Computed values

Q: What does r2SCAN give for BaNiGe [Pnma] (remark: without LO-TO splitting)?
A: The highest phonon wavenumber at q = 0 (without LO–TO splitting) is 312 cm^-1.

Task: estimate the r2SCAN+rVV10 result for xilingolite (Pb₃Bi₂S₆) (remark: without LO-TO splitting).
Answer: highest phonon wavenumber at q = 0 (without LO–TO splitting) 291 cm^-1

Task: estimate the r2SCAN result for Pr₂Fe₂O₃Se₂ [I4/mmm] (remark: without LO-TO splitting).
Answer: highest phonon wavenumber at q = 0 (without LO–TO splitting) 481 cm^-1

Q: What does r2SCAN+U give for MgMn₅O₈ [I4̄m2] (remark: without LO-TO splitting)?
A: The highest phonon wavenumber at q = 0 (without LO–TO splitting) is 656 cm^-1.

Q: What does r2SCAN+rVV10 give for BaLaAuSe₃ [Cmcm] (remark: without LO-TO splitting)?
A: The highest phonon wavenumber at q = 0 (without LO–TO splitting) is 173 cm^-1.

Task: estimate the r2SCAN result for olivine-type NaGdGeO₄ (remark: without LO-TO splitting).
Answer: highest phonon wavenumber at q = 0 (without LO–TO splitting) 832 cm^-1

Task: estimate the r2SCAN+U result for V4Mo2O13 [P1] (remark: without LO-TO splitting).
Answer: highest phonon wavenumber at q = 0 (without LO–TO splitting) 922 cm^-1

Q: What does r2SCAN+U give for YVF₆ [Fm3̄m] (remark: has imaginary modes; without LO-TO splitting)?
A: The highest phonon wavenumber at q = 0 (without LO–TO splitting) is 638 cm^-1.

Q: What does r2SCAN give for Cu3Au-type TiZn₃ (remark: without LO-TO splitting)?
A: The highest phonon wavenumber at q = 0 (without LO–TO splitting) is 267 cm^-1.

Q: What does r2SCAN+U give for FeRuO₄ [I4₁md] (remark: without LO-TO splitting)?
A: The highest phonon wavenumber at q = 0 (without LO–TO splitting) is 748 cm^-1.

Q: What does r2SCAN+U give for Mg₂MoO₄ [P4₁22] (remark: without LO-TO splitting)?
A: The highest phonon wavenumber at q = 0 (without LO–TO splitting) is 700 cm^-1.

Task: estimate the r2SCAN result for K₄RuO₅ [C2] (remark: has imaginary modes; without LO-TO splitting).
Answer: highest phonon wavenumber at q = 0 (without LO–TO splitting) 764 cm^-1

Task: estimate the r2SCAN result for Pr₃NbO₇ [Cmcm] (remark: has imaginary modes; without LO-TO splitting).
Answer: highest phonon wavenumber at q = 0 (without LO–TO splitting) 823 cm^-1

Task: estimate the r2SCAN result for K₃GdSi₂O₇ [P6₃/mcm] (remark: without LO-TO splitting).
Answer: highest phonon wavenumber at q = 0 (without LO–TO splitting) 1055 cm^-1

Q: What does r2SCAN give for Ba(AsF₆)F [P1̄] (remark: without LO-TO splitting)?
A: The highest phonon wavenumber at q = 0 (without LO–TO splitting) is 705 cm^-1.

Task: estimate the r2SCAN result for KScHBP₂O₉ [P1̄] (remark: without LO-TO splitting).
Answer: highest phonon wavenumber at q = 0 (without LO–TO splitting) 3692 cm^-1

Task: estimate the r2SCAN result for La₂CuPtO₆ [C2/m] (remark: has imaginary modes; without LO-TO splitting).
Answer: highest phonon wavenumber at q = 0 (without LO–TO splitting) 637 cm^-1

Task: estimate the r2SCAN result for PrAu₂Si₂ [I4/mmm] (remark: without LO-TO splitting).
Answer: highest phonon wavenumber at q = 0 (without LO–TO splitting) 422 cm^-1

Q: What does r2SCAN+U give for Na₂Li₃FeO₄ [Pnnm] (remark: without LO-TO splitting)?
A: The highest phonon wavenumber at q = 0 (without LO–TO splitting) is 732 cm^-1.

Task: estimate the r2SCAN+rVV10 result for Sn2GeS4 [Cm] (remark: has imaginary modes; without LO-TO splitting).
Answer: highest phonon wavenumber at q = 0 (without LO–TO splitting) 409 cm^-1

Q: What does r2SCAN+U give for Ca₂Mn(BO₃)₂ [C2/m] (remark: has imaginary modes; without LO-TO splitting)?
A: The highest phonon wavenumber at q = 0 (without LO–TO splitting) is 1297 cm^-1.

Task: estimate the r2SCAN result for CaRu2As2 [I4/mmm] (remark: without LO-TO splitting).
Answer: highest phonon wavenumber at q = 0 (without LO–TO splitting) 279 cm^-1

Q: What does r2SCAN give for double perovskite barium magnesium tungstate (remark: without LO-TO splitting)?
A: The highest phonon wavenumber at q = 0 (without LO–TO splitting) is 811 cm^-1.
In the lab, it shows a highest zone-centre phonon of 817 cm⁻¹ (ordered perovskite, nu1 mode of WO6 octahedron, Raman).

Q: What does r2SCAN give for Ba₃Sb₂O₈ [R3̄m] (remark: has imaginary modes; without LO-TO splitting)?
A: The highest phonon wavenumber at q = 0 (without LO–TO splitting) is 773 cm^-1.

Task: estimate the r2SCAN result for Dy₃Au₃Sb₄ [I4̄3d] (remark: without LO-TO splitting).
Answer: highest phonon wavenumber at q = 0 (without LO–TO splitting) 174 cm^-1

Q: What does r2SCAN+rVV10 give for ordered SrTe₀.₂Se₀.₈ [I4/m] (remark: without LO-TO splitting)?
A: The highest phonon wavenumber at q = 0 (without LO–TO splitting) is 173 cm^-1.

Task: estimate the r2SCAN+rVV10 result for CoNb₂S₆ [P1̄] (remark: without LO-TO splitting).
Answer: highest phonon wavenumber at q = 0 (without LO–TO splitting) 414 cm^-1

Q: What does r2SCAN give for Y₂O₂Se (yttrium oxyselenide) [P3̄m1] (remark: without LO-TO splitting)?
A: The highest phonon wavenumber at q = 0 (without LO–TO splitting) is 464 cm^-1.

Q: What does r2SCAN give for BiMnS2Cl [Pnma] (remark: without LO-TO splitting)?
A: The highest phonon wavenumber at q = 0 (without LO–TO splitting) is 317 cm^-1.

Q: What does r2SCAN give for SrAu₂ [Imma] (remark: without LO-TO splitting)?
A: The highest phonon wavenumber at q = 0 (without LO–TO splitting) is 140 cm^-1.

Q: What does r2SCAN give for Ba₃MgRu₂O₉ [P3̄m1] (remark: without LO-TO splitting)?
A: The highest phonon wavenumber at q = 0 (without LO–TO splitting) is 742 cm^-1.

Q: What does r2SCAN+rVV10 give for CrPS₄ (chromium thiophosphate) [C2/m] (remark: without LO-TO splitting)?
A: The highest phonon wavenumber at q = 0 (without LO–TO splitting) is 603 cm^-1.
Measurements on it find a highest zone-centre phonon of 610 cm⁻¹ (single crystal, Raman scattering at room temperature).